DFT results

Ta2MoCo9 [R-3m], -0.8% uniaxial strain along [0001] | DFT (PBEsol) | V/N 11 Å3/atom
Ga4As3Bi [Pmm2] | RPBE | V/N 27 Å3/atom
Hf2Zr3VN6 [P3m1] | DFT (PBE) | V/N 11 Å3/atom
B3P2As [I-4m2], -0.5% uniaxial strain along [100] | MACE-MPA-0+D3(BJ) (machine-learned potential) | V/N 12 Å3/atom
α-SnS [Pnma] | DFT (LDA) | V/N 23 Å3/atom; vs lab value: volume 24.54 Å³/atom (diffraction)
ZrSiC2 [P3m1], P3m1 order with 38% unlike pairs | MACE-MPA-0 (machine-learned potential) | V/N 14 Å3/atom
In4Ga3AlN8 [P3m1] | DFT (PBEsol) | V/N 13 Å3/atom
Ge2Y2Te5 [P-3m1], -3% biaxial strain in the (0001) plane | rev-vdW-DF2 | V/N 30 Å3/atom